Q: What does DFT-PBE give for the (100) surface of Mg5CdO6 (magnesium cadmium oxide) (space group #12) (4.6 Å thick layer)?
A: The electron affinity (EA) is 3.8 eV.

Task: estimate the DFT-PBEsol result for the (100) surface of PtPdSi2 (platinum palladium silicide) (space group #31) (7.1 Å thick layer).
Answer: E_vac − EF 4.9 eV

Q: What does DFT-PBE give for the La-Sn compound La3Sn (space group #221)?
A: The calculated band gap is 0.0 eV.

When bulk CoPdO2 (R-3m) is measured, the band gap is 0 eV (a metal, no gap).
Task: estimate the DFT-PBEsol result for a (11-20)-oriented delafossite CoPdO2 surface (space group #166) (8.6 Å thick layer).
Answer: calculated band gap 0.0 eV

Task: estimate the DFT-PBEsol result for TiMoN2 (titanium molybdenum nitride) (space group #187) (remark: without LO-TO splitting).
Answer: maximum zone-center phonon frequency (no LO-TO splitting) 626 cm-1

Task: estimate the DFT-PBEsol result for the (100) surface of Sc-V-Sn compound ScVSn2 (space group #31) (4.2 Å thick layer).
Answer: γ_surf 1.0 J/m2

Task: estimate the DFT-PBE result for the (001) surface of B20 RhGe (space group P213) (4.9 Å film) (remark: doubtful: it includes the strain energy of another functional's geometry).
Answer: γ_surf 1.0 J/m2

Task: estimate the DFT-PBEsol result for ordered Cd0.5Zn0.25Hg0.25S0.25Se0.75 (space group #6).
Answer: E_form -0.5 eV/atom

Q: What does DFT-r2SCAN give for the Ru-Ni-Pt-Al compound Ru2Ni3PtAl6 (space group #8)?
A: The volume per atom is 13 Å³ per atom.

Q: What does PBE+D3(BJ) give for a (100)-oriented ordered AgI0.5Br0.5 surface (space group #129) (6.4 Å thick layer)?
A: The electron affinity (EA) is 4.8 eV.

In the lab, OsSi (P213) shows a = 4.729 Å and a density of 13.704 g/cm³ (X-ray).
Task: estimate the DFT-PBE result for FeSi-type OsSi.
Answer: a 4.793 angstrom, crystal density 13.17 g/cm³, avg. NN distance rNN 2.387 angstrom and minimum distance between any two atoms 2.387 angstrom

Q: What does PET-OMat-S (machine-learned potential) give for a (100)-oriented orthorhombic PtSi surface (11.2 Å thick layer)?
A: The γ_surf is 1.3 J/m2.

Task: estimate the PW91 result for a (110)-oriented CsCl-type RhMg surface (13.1 Å thick layer).
Answer: density of states within about 0.2 eV of the Fermi energy 0.736 states/eV per atom

Q: What does DFT-PBEsol give for ordered AlP0.4As0.6 (space group #8)?
A: The a is 13.12 angstrom, the cell parameter along the b axis is 3.959 angstrom and the c lattice constant is 9.688 angstrom.

Task: estimate the DFT-PBEsol result for the (11-20) surface of CoPdNi (space group P3m1) (6.5 Å film).
Answer: γ_surf 2.2 J/m2

Task: estimate the DFT-PBEsol result for the (010) surface of CdSb (space group Pbca) (8.3 Å film).
Answer: γ_surf 0.4 J/m2

Task: estimate the DFT-PBEsol result for the (11-20) surface of NiPt (space group R-3m) (9.4 Å film).
Answer: γ_surf 2.4 J/m2

Task: estimate the DFT-r2SCAN result for the (110) surface of TaO2 (tantalum oxide) (space group #141) (5.7 Å thick layer).
Answer: avg. NN distance rNN 1.912 angstrom, slab thickness between the outermost nuclei 4.639 angstrom and minimum distance between any two atoms 1.857 angstrom

Task: estimate the DFT (LDA) result for a (101)-oriented Bi2O2Se surface (space group #139) (11.2 Å thick layer).
Answer: calculated smallest valence-to-conduction band gap at the same k-point 1.351 eV

Task: estimate the DFT-HSE06 result for SnSi5C6 (space group P3m1).
Answer: calculated largest energy gap near the Fermi level 1.754 eV and calculated highest occupied to lowest unoccupied eigenvalue gap 1.754 eV

Task: estimate the PBE+D3(BJ) result for a neutral selenium-on-sulfur antisite defect (Se_S) (site 3 of 3) in ordered MoSeTe0.25S0.75 (space group #8) (relative to the pure elements, supercell of 24 atoms).
Answer: formation energy E_f 0.5 eV

Task: estimate the HSE06@PBE result for the (100) surface of KNaSe (potassium sodium selenide) (space group #62) (8.1 Å thick layer).
Answer: calculated smallest valence-to-conduction band gap at the same k-point 2.473 eV

Q: What does DFT (LDA) give for a neutral aluminum vacancy (V_Al) in 2H-AlN (periodic cell with 36 atoms)?
A: The total spin magnetic moment of the cell is 3 μB and the highest spin moment of any atom is 0.669 μB.

Task: estimate the r²SCAN+D4 result for a nanosheet of CaAsTe3 (space group #148) (1-layer-thick film).
Answer: ionization potential 5.9 eV